Computed values

Pb2O3 in P6322 by r2SCAN meta-GGA -> calculated density 8.48 g/cc, energy relative to competing phases 31 meV atom⁻¹, cohesive energy per atom 3.91 eV atom⁻¹; vs experimental value: Pb2O3 (monoclinic, P21/c): density 10.05 g/cm³
CmHfTa3C5 in R3m by r2SCAN meta-GGA -> shear modulus 194.4 GPa, elastic modulus 467 GPa
Hg₃Se₂Cl₂ in #199 by r²SCAN+rVV10 -> mean atomic volume 26.5 Å³ per atom; vs experimental value: volume 26.56 Å³/atom (diffraction)
LiMn₂O₃ in #71, double counting: following, kelvin: 600 by PBEsol+DMFT at 600 K -> magnetic-ion contribution to the states at the poorer edge of the DMFT gap (0 if there is no gap or a wide band sets it) 0.0 %, mean long-time local moment on manganese in dynamical mean-field theory 4.3 Bohr magnetons
Y₂RuRh in #225 by r2SCAN meta-GGA -> shear modulus 50 GPa, elastic modulus 131 GPa
RbCuI2 in I-4m2 by r2SCAN meta-GGA -> mean atomic volume 34.8 Å³ per atom
KSi₂N₃ in #44 by r²SCAN+rVV10 -> ΔEf -1.15 eV atom⁻¹
Ta₃N₄ in #220 by r2SCAN meta-GGA -> net magnetic moment μ 0.00 Bohr magnetons per atom
Tm2YScO6 in P-1 by DFT (PBE) -> calculated density 6.77 g/cc, energy relative to competing phases 1 meV atom⁻¹
B7C2N7 in R3m by HSE06 hybrid DFT -> computed minimum direct band gap 7.19 eV
NaOCN in Ima2 by r2SCAN meta-GGA -> ΔEf -1.00 eV atom⁻¹
BiTaO4 in I41/amd by r2SCAN meta-GGA -> mean atomic volume 15.7 Å³ per atom; vs experimental value: BiTaO4 (Pnna): volume 13.72 Å³/atom (diffraction)
PdBr₂ in #12 by HSE06 hybrid DFT -> computed band gap Eg 1.64 eV
KNiP₃O₉ in #146 by r2SCAN meta-GGA -> ΔEf -2.25 eV atom⁻¹
MgAu₂Al in #225 by DFT (PBE) -> mean atomic volume 17.2 Å³ per atom
Tl2In4O7 in P-3 by r²SCAN+rVV10 -> calculated density 7.97 g/cc, energy relative to competing phases 79 meV atom⁻¹, cohesive energy per atom 4.26 eV atom⁻¹